First-principles data

- orthorhombic cesium gold telluride (CsAuTe) (Pmma, No. 51): HSE06 hybrid DFT atomic volume 42 Å^3/atom [observed: volume = 39.55 Å³/atom (diffraction)]
- orthorhombic cesium palladium fluoride (CsPdF₄) (Imma, No. 74): r2SCAN meta-GGA atomic volume 18 Å^3/atom
- rhombohedral cesium bismuth telluride (CsBiTe₂) (R-3m, No. 166): r2SCAN+rVV10 atomic volume 40 Å^3/atom
- 1201-type TlSr₂CuO₅: r2SCAN meta-GGA atomic volume 14 Å^3/atom
- monoclinic sodium chromium fluoride (Na₃CrF₆) (P2₁/c, No. 14): DFT (PBE) atomic volume 13 Å^3/atom [observed: volume = 12.39 Å³/atom (diffraction)]
- fcc ScH₃: DFT (PBE) atomic volume 7 Å^3/atom
- rhombohedral magnesium vanadium sulfide (MgVS₂) (R-3m, No. 166): r2SCAN meta-GGA atomic volume 17 Å^3/atom
- CoWCl5 (Cmme): r2SCAN+U+rVV10 atomic volume 26 Å^3/atom
- orthorhombic potassium iron oxide (K₃FeO₄) (Pnma, No. 62): r2SCAN+U atomic volume 17 Å^3/atom [observed: volume = 17.15 Å³/atom (diffraction)]
- cubic BaCoO₃: r2SCAN+U atomic volume 12 Å^3/atom [observed: BaCoO3 (P-6m2): volume = 13.11 Å³/atom (diffraction)]
- cubic intermetallic NpAl₂ (Fd-3m, No. 227): r2SCAN meta-GGA atomic volume 20 Å^3/atom
- Rh2CoGe (I4/mmm): DFT (PBEsol) atomic volume 13 Å^3/atom